Simulation summary

TaPtS4, isolated sheet, +4.5% biaxial strain in its plane by PET-MAD-S 1.6 (machine-learned potential) -> lowest optical phonon at the zone centre (negative if imaginary) -40.42 cm⁻¹
GaAl2N3 (space group P3m1), +3% uniaxial strain along [0001], other dimensions held by PBEsol -> lowest optical phonon at the zone centre (negative if imaginary) 144.6 cm⁻¹, mean electronic relative permittivity 5.087, long-wavelength refractive index (mean over directions) 2.256, birefringence (extraordinary less ordinary index) 0.029 [observed: GaAl2N3 (alloy, P63mc): refractive index = 2.211 (film, along c, prism coupling at 632.8 nm)]
TiTaAl2 (space group P4/mmm) by PET-OMAD-S (machine-learned potential) -> lowest optical phonon at the zone centre (negative if imaginary) 214.5 cm⁻¹
ordered In0.5Ga0.5S, isolated sheet, +2% biaxial strain in its plane by PBE -> lowest optical phonon at the zone centre (negative if imaginary) 53.89 cm⁻¹
GeHfO4 (space group P-6m2) by PBEsol -> lowest optical phonon at the zone centre (negative if imaginary) -85.50 cm⁻¹
ordered Mg0.2Zn0.8S (space group R3m), -1.5% biaxial strain in the (0001) plane by PBE -> lowest optical phonon at the zone centre (negative if imaginary) 42.95 cm⁻¹, mean electronic relative permittivity 5.510, long-wavelength refractive index (mean over directions) 2.347, birefringence (extraordinary less ordinary index) 0.004
ordered PbS0.25Se0.75 (space group P4/mmm), -4.5% uniaxial strain along [001] by PBE -> lowest optical phonon at the zone centre (negative if imaginary) -42.50 cm⁻¹
WSeTe, isolated sheet, +1.2% biaxial strain in its plane by Stillinger-Weber (force field) -> lowest optical phonon at the zone centre (negative if imaginary) 130.4 cm⁻¹
ZrTiN2 (space group P-6m2) by PBEsol -> lowest optical phonon at the zone centre (negative if imaginary) 212.0 cm⁻¹
TiCoPtRu (space group Pmmm) by PBE -> lowest optical phonon at the zone centre (negative if imaginary) 129.0 cm⁻¹
YPt2SnP (space group P4/nmm) by PET-MAD-S 1.6 (machine-learned potential) -> lowest optical phonon at the zone centre (negative if imaginary) -37.67 cm⁻¹
ordered Si2.5Ge0.5P4 (space group Pm) by PBE -> lowest optical phonon at the zone centre (negative if imaginary) -151.7 cm⁻¹